Calculated properties

We ran HSE on orthorhombic AlAsSeZn (space group Pmn2₁) and found that its valence band complexity factor Nv*K* from HSE06 is 1.6, its hole mass mh along the lowest-mass direction with the HSE06 hybrid functional is 0.23 m0, its largest principal hole effective mass (HSE06) is 2.75 m0, its smallest HSE06 direct gap between the top two valence bands near the band edge is 0.03 eV, its assured hole Fermi surface complexity factor (HSE06) is 1.6 and its assured HSE06 hole DOS effective mass is 0.64 m0.
When CHf₂S MAX phase is calculated with r²SCAN, the shear modulus G is 132 GPa and the modulus of elasticity in tension is 320 GPa.
We ran r2SCAN, of the electrons alone, at long wavelengths on PbLaBi3Nb2O11Te (space group P21) and found that its index of refraction (n) is 2.774 and its linear birefringence is 0.386.
When monoclinic As₄BiHg₄K₈Sb₃Sr₄ (space group Pm) is calculated with r2SCAN+rVV10, the ΔHf is -0.73 eV per atom.
We ran r²SCAN on orthorhombic GaO₇SbY₂ (space group Imma) and found that its net magnetization is 0.00 μ_B/atom.
We ran HSE on Nb3O7F (space group Cmm2) and found that its volume is 12.3 A^3/atom.
We ran r²SCAN on ScHfN2 (space group R-3m) and found that its density ρ is 9.11 g/cm³, its decomposition energy (negative if stable) is -4 meV per atom, its atomization energy per atom is 7.13 eV per atom and its total density of states (TDOS) at EF is 0.22 per eV per atom.
When tetragonal Be₄CuO₅ (space group P-4m2) is calculated with r2SCAN+U, the maximum local magnetic moment is 0.66 Bohr magnetons and the energy of the lowest non-ferromagnetic order relative to the ferromagnetic state is -3 meV per magnetic atom.
We ran Boltzmann equation in PET-MAD, on a structure that the potential relaxed and DFT didn't on Al2O3 (space group R-3c) (temperature: 300, grain: 20) and found that its κl,avg (grain size 20 nm, 300 K, MLIP-BTE) is 12.01 W/mK.
When claudetite (As₂O₃) is calculated with r2SCAN+rVV10, the ΔHf is -1.30 eV per atom. In experiments on it, the formation enthalpy is -654.7 kJ/mol, or -1.357 eV/atom (298.15 K, critical compilation of thermochemical measurements).
When monoclinic Bi₂O₇Ti₂ (space group Cc) is calculated with r2SCANh (remark: without LO-TO splitting), the highest phonon wavenumber at q = 0 (without LO–TO splitting) is 777 cm^-1.
We ran r2SCAN with the gap of HSE06, with independent particles on tetragonal CaHgO₆Ti₂ (space group P4₂2₁2) and found that its film extinction coefficient at 633 nm is 0.00 and its film RI at 633 nm is 2.46.